At the HSEsol+SOC level, Li2BaCaSb2 [P-3m1] shows a calculated band-gap energy of 0.61 eV. At the DD-RSH-CAM level, RbTlIn2Cl4 [No. 10] shows a calculated band-gap energy of 3.70 eV. According to evGW0@r²SCAN, Cd3S2Se [Cmc21] has a calculated band-gap energy of 2.15 eV. At the HSEsol level, GaAl6As7 [No. 119] shows a calculated band-gap energy of 1.98 eV. According to rVV10, 1T-TiSe2 (uniaxially strained by +3.6% along [11-20]) has a calculated band-gap energy of 0.00 eV. Measurements on unstrained TiSe2 (1T, normal (undistorted) phase, P-3m1) find a band gap of 0.08 eV (single crystal, ARPES). At the DFT-HSE06 level, WPt [No. 51] (same cell size and shape as TaPt) shows a calculated band-gap energy of 0.00 eV. According to DFT-HSE06, GaAl2BAs4 [No. 25] (same cell size and shape as GaAl2BP4) has a calculated band-gap energy of 1.26 eV. At the r²SCAN0+SOC level, CsLiCdO2 [No. 156] shows a calculated band-gap energy of 3.76 eV. According to SCAN, half-Heusler ScPdSb [No. 216] has a calculated band-gap energy of 0.41 eV. In the lab, it shows a band gap of 0.23 eV. According to B1WC, CsBr2 [C2/m] has a calculated band-gap energy of 3.09 eV. According to DFT-HSE06, Mg3Te2S [Cc] (+1.5% biaxial strain in the (001) plane, other dimensions held) has a calculated band-gap energy of 2.99 eV. According to DFT-HSE06, Mo2OF8 [No. 12] (remark: doubtful: the cells may be in different spin or electronic states, so their differences needn't come from the stated change) has a calculated band-gap energy of 1.69 eV. According to DFT-PBEsol, Y2SiMoO8 [No. 82] (same cell size and shape as Y2GeMoO8) has a calculated band-gap energy of 2.32 eV. According to MS-B86bl, Cu5Al [No. 216] has a calculated band-gap energy of 0.00 eV. According to DFT-HSE06, Ruddlesden-Popper Sr2TiO4 has a calculated band-gap energy of 3.51 eV. Experiment gives it a band gap of 3.52 eV (powder, 295 K, diffuse reflectance). At the HSEsol level, Fe2Ga3 [P-3m1] shows a calculated band-gap energy of 0.00 eV.